Calculated properties

Calculations on the LuF3(0001) surface [P-3c1, #165] (10.3 Å thick film) with DFT (PBE) yield an electron affinity χ of 2.09 eV.

With DFT (PBEsol), we obtain for the orthorhombic CaH2(010) surface (5.4 Å thick film) an electron affinity χ of 1.25 eV.

Calculations on the (110) surface of Li3Au [Fm-3m] (11.0 Å film) with DFT (PBE) yield a work function of 3.26 eV.

Calculations on the GeSi5(010) surface [Imm2, #44] (H-passivated thin film, t = 5.8 Å) with PBE0@PBE yield a calculated electronic band gap of 2.78 eV.

Calculations on SrInAl2Sb [P3m1] with PBE+D3 (remark: doubtful: it includes the strain energy of another functional's geometry) yield an enthalpy of formation of -0.23 eV/atom.

With PBE+rVV10L, we obtain for the TiPtSi2(010) surface [Pmn21, #31] (16.4 Å thick film) (remark: doubtful: it includes the strain energy of another functional's geometry) an E_surf of 1.88 J m⁻².

With DFT (PBE), we obtain for the (11-20) surface of Hf2Zr2N3 [R3m] (4.8 Å film) a work function of 3.37 eV.

Calculations on CdTeMoO6 [P-421m] with TPSS yield a calculated electronic band gap of 3.16 eV. In experiments on it, the band gap is 3.59 eV (tetragonal).

Calculations on the GaAlO3(11-20) surface [R-3, #148] (9.8 Å thick film) with HSE06@PBE yield a calculated electronic band gap of 4.08 eV. Experiment gives GaAlO3 (alloy, R-3c) a band gap of 6.45 eV (film, XPS energy-loss onset).

Calculations on the neutral beryllium vacancy (14-fold site) in Be12Ti [I4/mmm, #139] (52-atom cell, Be-rich growth conditions) with DFT-LDA (remark: doubtful: it includes the strain energy of another functional's geometry) yield a formation energy of 1.66 eV.

With DFT (PBEsol), we obtain for ordered Mg0.75Zn0.25F2 [C2/m, #12] an enthalpy of formation of -3.25 eV/atom.

With DFT (PBE), we obtain for the WGe2(110) surface [I4/mmm, #139] (11.7 Å thick film) a work function of 4.32 eV.

Calculations on the α-PbF2(010) surface (9.6 Å thick film) with DFT-LDA yield an ionization potential (IP) of 6.38 eV.

Calculations on ordered ZnSi0.75Ge0.25N2 [P1, #1] with MACE-MPA-0 (machine-learned potential) yield an average volume per atom of 10.9 Å3/atom.

With vdW-DF2, we obtain for the neutral gold vacancy (next to 2 Ag, 6 Au and 3 In) in Au3AgIn [P3m1, #156] (calculated in a cell of 30 atoms) (remark: doubtful) an electronic density of states near the Fermi level (within about 0.4 eV) of 0.288 states/eV per atom.

Calculations on sodium on the calcium site (next to 1 Bi, 8 Ca and 4 In) in Ca4InBi [P4mm, #99] (1-in-16 replacement) with DFT (PBE) yield an electronic density of states near the Fermi level (within about 0.4 eV) of 0.625 states/eV per atom.

With DFT (PBEsol), we obtain for the Zr3Ga2(100) surface [P4/mbm, #127] (3.6 Å thick film) a work function of 3.88 eV.

With DFT (PBEsol), we obtain for a neutral titanium self-interstitial in TiNbAlC [P-3m1, #164] (32-atom host supercell, chemical potentials taken from the elemental phases) a formation energy of 3.00 eV.

With r2SCAN meta-GGA, we obtain for the neutral lithium vacancy in lithium-intercalated graphite (LiC6) (calculated in a cell of 42 atoms) (remark: doubtful) an electronic density of states near the Fermi level (within about 0.4 eV) of 0.156 states/eV per atom.

With PBE0@PBE, we obtain for a neutral P-on-Al antisite (site 2 of 2) in GaAl4P5 [Imm2] (30-atom cell) a calculated largest spacing between adjacent energy levels near the Fermi level of 1.334 eV and a calculated ε(lowest unoccupied) − ε(highest occupied) of 1.038 eV.

Calculations on a nanosheet of ordered InTe0.5Se0.5 with LAK (remark: doubtful) yield an ionization potential (IP) of 5.82 eV.

With r2SCAN meta-GGA, we obtain for Ag2NiSn [P4/nmm, #129] an enthalpy of formation of 0.02 eV/atom.

Calculations on Si3Ge2Sn [P3m1, #156] with r2SCAN meta-GGA yield a calculated largest spacing between adjacent energy levels near the Fermi level of 0.253 eV and a calculated ε(lowest unoccupied) − ε(highest occupied) of 0.253 eV.

With DFT (PBEsol), we obtain for the GaBSb2(11-20) surface [R3m, #160] (4.0 Å thick film) an ionization potential (IP) of 5.03 eV.